Task: estimate the PBE+D3(BJ) result for the (010) facet of ordered Ga₀.₇₅Al₀.₂₅As in #8 (6.1 Å film).
Answer: CBM depth below vacuum 4.47 eV

Task: estimate the rev-vdW-DF2 result for a sheet of GeBiSbTe₄ in #160 (1 layer) (remark: doubtful).
Answer: CBM depth below vacuum 5.01 eV

Task: estimate the HSE06@PBE result for the (110) facet of aluminum antimonide (AlSb) (15.4 Å film).
Answer: CBM depth below vacuum 3.95 eV
Measurements on the (110) surface of AlSb (F-43m) find an electron affinity of 3.6 eV ((110) face, photoelectric threshold minus the band gap).

Task: estimate the GGA-PBE result for the (101̄1) facet of lithium orthotellurate (Li₆TeO₆) in #148 (10.0 Å film).
Answer: CBM depth below vacuum 2.27 eV

Q: What does PBE+D3 give for the (11-20) surface of InAl2P3 in P3m1 (5.9 Å film)?
A: The CBM depth below vacuum is 5.08 eV.

Q: What does GGA-PBE give for the (112̄0) facet of BeGeAs₂ in #156 (9.5 Å film)?
A: The CBM depth below vacuum is 4.61 eV.

Q: What does HSE give for a sheet of brucite-type H₂NiO₂ (2 layers)?
A: The CBM depth below vacuum is 1.09 eV.

Q: What does LDA+U give for S substituting for Cl in a sheet of V2Cl3Br3 (16.7% S) (remark: doubtful: the cells may differ in a second way, such as a distortion that only some of them made, so their differences needn't come from the stated change)?
A: The CBM depth below vacuum is 6.05 eV.

Q: What does HSE06@PBE give for the (112̄0) facet of wurtzite magnesium selenide (8.4 Å film)?
A: The CBM depth below vacuum is 3.18 eV.

Q: What does r²SCAN give for a sheet of W2Se3Te in Pmn21 (1 layer) (remark: doubtful)?
A: The CBM depth below vacuum is 3.32 eV.

Q: What does GGA-PBEsol give for the (101̄0) facet of hexagonal zinc sulfide (6.6 Å film)?
A: The CBM depth below vacuum is 3.61 eV.
In the lab, ZnS (phase not stated) shows an electron affinity of 4 eV.

Task: estimate the GGA-PBEsol result for a (11-20) film of NaYF4 (about 8 Å thick ({110} on the underlying cubic axes)).
Answer: CBM depth below vacuum 1.22 eV

Q: What does LDA give for the (11-20) surface of wurtzite AlP in P63mc (17.4 Å film)?
A: The CBM depth below vacuum is 4.11 eV.

Q: What does GGA-PBEsol give for a sheet of W₃Se₄S₂?
A: The CBM depth below vacuum is 3.58 eV.

Task: estimate the GGA-PBEsol result for the (100) facet of rutile germanium dioxide (8.9 Å film).
Answer: CBM depth below vacuum 6.21 eV

Task: estimate the r²SCAN result for a sheet of Si4H (with Br for the outermost H).
Answer: CBM depth below vacuum 4.52 eV

Task: estimate the GGA-PBE result for a sheet of 2H-WSSe (3 layers) (remark: doubtful).
Answer: CBM depth below vacuum 5.37 eV

Q: What does GGA-PBE give for the (100) facet of BiTaTe₄ in #31 (3.9 Å film)?
A: The CBM depth below vacuum is 3.62 eV.

Task: estimate the r2SCAN+D3(BJ) result for a sheet of ZrSn₃Se₈ in #164 (1 layer).
Answer: CBM depth below vacuum 5.81 eV

Task: estimate the GGA-PBEsol result for the (112̄0) facet of GaInAsBi in #156 (6.5 Å film).
Answer: CBM depth below vacuum 4.12 eV

Q: What does HSE06@PBE give for the (001) facet of NaCl-type cesium iodide (15.3 Å film)?
A: The CBM depth below vacuum is 1.26 eV.
In experiments on CsI (Pm-3m), the electron affinity is 0.1 eV.

Q: What does GGA-PBEsol give for the (010) facet of Cu₂InAlO₄ in #12 (6.1 Å film)?
A: The CBM depth below vacuum is 4.26 eV.

Q: What does GGA-PBEsol give for a sheet of Bi6Sb2Se7S5 (remark: doubtful)?
A: The CBM depth below vacuum is 5.17 eV.

Q: What does HSE give for the (112̄0) facet of ZnInAlO₄ in #160 (8.2 Å film)?
A: The CBM depth below vacuum is 3.86 eV.